Calculated properties

| Crystal | Space group | Case | Theory | Remark | Result | observed |
|---|---|---|---|---|---|---|
| cubic GaN | - | - | r2SCAN+D3(BJ) | - | volume 11.3 A^3/atom | GaN (P63mc): volume 11.52 Å³/atom (diffraction) |
| K2RuO2F | P-3m1 | - | PBEsol | without LO-TO splitting | highest Γ-point phonon frequency 447 cm⁻¹ | - |
| CaMg2Ag3 | P4/mmm | - | LDA | doubtful: it includes the strain energy of another functional's geometry | enthalpy of formation -0.25 eV per atom | - |
| LuCo3B2 | P6/mmm | - | PBEsol+DMFT | - | max. long-lived d moment (PM state) 0.129 μB; max. d-shell μ_inst 1.415 μB; quasiparticle mass enhancement 1.303 | - |
| Sc2GaN3 | Immm | +2.4% (001) biaxial strain, out-of-plane dimension fixed | HSE06 | - | computed direct band gap 2.963 eV | - |
| MnCuGa | P63/mmc | under biaxial strain of +0.8% in the (11-20) plane | PBEsol | without LO-TO splitting | highest Γ-point phonon frequency 270 cm⁻¹ | - |
| BeCdSi2As4 | I-4 | uniaxial strain ε = -2.25% along [001] | PBEsol | - | lowest ω_opt(Γ) (< 0 if imaginary) 69.35 cm⁻¹ | - |
| NbTa2MoB4 | Amm2 | - | PET-MAD-S 1.6 (machine-learned potential) | - | bulk elastic modulus 237 GPa | - |
| TiNi5Al4 | P4/mmm | - | LDA | - | electronic DOS in a window of about ±0.2 eV centered on the Fermi energy 0.673 states/eV per atom | - |
| MgHf2Au3 | P4/mmm | at p = 7.5 GPa | r2SCAN | - | electronic DOS in a window of about ±0.2 eV centered on the Fermi energy 0.680 states/eV per atom | - |
| GeCu2O4 | Fddd | +2% biaxial strain in the (110) plane, other dimensions held | HSE06 | - | computed VBM–CBM gap 3.19 eV | - |
| Ba3In2O6 | I4/mmm | uniaxial strain ε = +2% along [110] | PBEsol | - | strain energy 3.257 meV/atom; σ (uniaxial, tension positive) 3.047 GPa | - |
| ilmenite-type MgTiO3 | - | +3% (11-20) biaxial strain, out-of-plane dimension fixed | r2SCAN | - | static k value 21.0 | unstrained MgTiO3 (R-3): static permittivity 16 (ceramic, at 1 MHz) |
| Ta5W | P4/mmm | - | r2SCAN | - | product of resistivity and electron mean free path along the c direction 9.492 10⁻¹⁶ Ω m² | - |
| cubic antiperovskite Ca3AuN | - | - | LDA | - | enthalpy of formation -0.92 eV per atom | - |
| FePd2Al3 | P-3m1 | - | r2SCAN | not the ground state | theoretical density 7.119 g/cm3; average distance from each atom to its closest neighbor 2.569 angstrom; unit-cell parameter a 4.253 angstrom; c 5.207 angstrom; average bond length from Fe to its 8 closest atoms 2.589 angstrom; average bond length from Pd to its 8 closest atoms 2.612 angstrom | - |
| MgScInGa | Pmmm | - | r2SCAN | - | ρ(300 K) 9.4 μΩ-cm | - |
| MgBeZn2S4 | R3m | - | LMBJ | - | effective mass of electrons 0.31 m_e | - |
| PdNiSi2 | Pmn21 | using the CoNiSi2 cell parameters | PBEsol | - | electronic DOS in a window of about ±0.2 eV centered on the Fermi energy 0.270 states/eV per atom | - |
| MgMoSe4 | C2/c | - | vdW-DF-cx | - | volume 24.7 A^3/atom | - |
| Cs2MoF5 | P4/mmm | under biaxial strain of +0.75% in the (001) plane | HSE06 | not the ground state | volume 24.1 A^3/atom | - |
| ZnIn2GeO6 | P-3m1 | - | r2SCAN+D3(BJ) | - | theoretical density 6.217 g/cm3; average distance from each atom to its closest neighbor 2.024 angstrom; unit-cell parameter a 3.186 angstrom; In-site bond length averaged over the 4 nearest neighbours 2.025 angstrom | - |
| KAlS2 | C2 | - | r2SCAN | - | static k value 7.2 | - |
| zincblende GeC | F-43m | - | PBEsol | - | average lattice thermal conductivity at room temperature 270.6 W/(m·K); orientation-averaged phonon thermal conductivity at room temperature for isotopically pure material 998.7 W/(m·K) | - |